Simulation summary

When the (112) surface of Hf3ZrN2 [C2/m] is calculated with r2SCAN meta-GGA, the surface energy is 1.78 J/m2.
We ran r2SCAN meta-GGA on the (112) facet of SmNiZn2 [Cmcm] (spin-restricted) and found that its surface energy is 1.30 J/m2.
We ran r2SCAN meta-GGA on the (01-12) facet of Mg3RuO6 [R-3] and found that its surface energy is 1.15 J/m2.
When double perovskite Ba2HoTaO6 is calculated with G0W0 from r2SCAN (remark: 4f levels left out), the calculated excess of the least direct gap over the band gap by G0W0, before the exciton is 0.00 eV.
We ran the study of a defect (r2SCAN, against HSE06's band edges, with one trapped carrier's self-interaction removed) on a P_Se center in MgZnSeS [P3m1] and found that its defect's formation energy in mid-gap, under the growth that favours it is 0.76 eV.
When inverse perovskite Sc3AlC is calculated with r2SCAN meta-GGA, the net moment is 0.00 μB/atom.
We ran DFT (PBEsol) on Au2TiAl [Fm-3m] and found that its volume is 16.2 Å³/atom.
When C40 NbSi2 [P6222] is calculated with r2SCAN+rVV10, the density is 5.69 g/cm³, the energy above competing phases is -144 meV/atom, the cohesive energy is 6.03 eV/atom and the states at Fermi level is 0.34 per eV per atom. In the lab, it shows a density of 5.652 g/cm³ (CrSi2 type, X-ray).
When Ag2CdGeS4 [Pna2_1] is calculated with r2SCAN meta-GGA, the net moment is 0.00 μB/atom.
We ran r2SCAN+rVV10 on AgHg2 [I4/mmm] and found that its volume is 20.7 Å³/atom.
We ran r2SCAN meta-GGA on Re2Si [I4/mmm] and found that its density is 16.46 g/cm³, its cohesive energy is 6.81 eV/atom and its states at Fermi level is 0.36 per eV per atom.
When the (112) facet of tetragonal Pt2Si is calculated with r2SCAN meta-GGA, the work function is 5.25 eV. In experiments on Pt2Si (I4/mmm), the work function is 5.6 eV.
We ran r2SCAN meta-GGA on NpSi2 [I4_1/amd] and found that its largest atomic moment is 3.60 μB, its magnetisation is 0.00 T, its size of the spin polarisation at Fermi level is 0.00 % and its lead of parallel spins over the best other order is -93 meV per magnetic atom.
When MoIn31P32 [Cmm2] is calculated with r2SCAN+rVV10, the energy of formation is -0.32 eV/atom.
We ran HSE06 hybrid DFT on Ca2NF [R-3m] and found that its calculated least direct gap is 3.11 eV, its density is 3.03 g/cm³ and its energy above competing phases is -58 meV/atom.
We ran HSE06 hybrid DFT on AgGaTeS [Cc] and found that its net moment is 0.00 μB/atom.
We ran DD-r2SCANH on Ho3GaO6 [Cmc21] (remark: 4f levels left out) and found that its calculated band gap is 6.50 eV.
We ran r2SCAN meta-GGA on Cu3NbTe4 [I-42m] and found that its net moment is 0.00 μB/atom.
When Ni2NbBO6 [Pnma] is calculated with HSE06 (on a learned potential's structures, which DFT didn't relax again where its forces were small, with any size correction from that potential's own relaxations, and in HSE06's lattice) (remark: here with no correction for the supercell's size), the migration barrier for O by vacancies along the easiest path, by HSE06 is 1.35 eV.
We ran r2SCAN meta-GGA on Co2Pt3 [R-3m] and found that its mean energy of a set of vacancies is 1.27 eV.
We ran r2SCAN meta-GGA on MnSeO3 [Pnma] and found that its shear modulus is 43 GPa and its Young's modulus is 110 GPa.
We ran r2SCAN+rVV10 on the (010) facet of Sc7Ir2S2 [Imm2] and found that its work function is 3.51 eV.
We ran HSE06 hybrid DFT on ThNF [R-3m] and found that its calculated band gap is 3.29 eV. As measured, ThNF (R-3m) has a band gap of 3.0 eV (approximate experimental value).
When the (150) facet of V3SiC [Cmcm] is calculated with r2SCAN+rVV10, the work function is 4.34 eV.
We ran r2SCAN meta-GGA on the (210) surface of MgZnGe [Pnma] (remark: on (210), C next to Mg, H to Ge) and found that its energy of CH4's fragments side by side in r2SCAN is 1.25 eV.
When the (110) facet of Bi3FeO6 [Cmc2_1] is calculated with HSE06, as a correction to r2SCAN (remark: the crystal distorts in a learned potential), the electron affinity by HSE06 is 2.79 eV and the ionisation energy by HSE06 is 5.86 eV.
When In2S3 [R-3c] is calculated with r2SCAN+rVV10, the bulk modulus is 86 GPa. When In2S3 (I41/amd) is measured, the bulk modulus is 63 GPa (powder, high-pressure X-ray diffraction).
We ran r2SCAN+rVV10 on LiAsF6 [R-3] and found that its bulk modulus is 29 GPa.
We ran r2SCAN meta-GGA on V4Ni5 [I4/mmm] (no spin) and found that its volume is 11.5 Å³/atom.
We ran HSE06 hybrid DFT on Cu2AlBSe4 [I-4] and found that its calculated least direct gap is 2.64 eV and its calculated band gap with spin-orbit coupling is 2.59 eV.
We ran r2SCAN+rVV10 on tetragonal BaWO4 and found that its energy of formation is -2.90 eV/atom. Measurements on it find a formation enthalpy of -407 kcal/mol (298 K).
When LiAlTe2 [Pna21] is calculated with HSE06 hybrid DFT, the energy of formation is -0.86 eV/atom.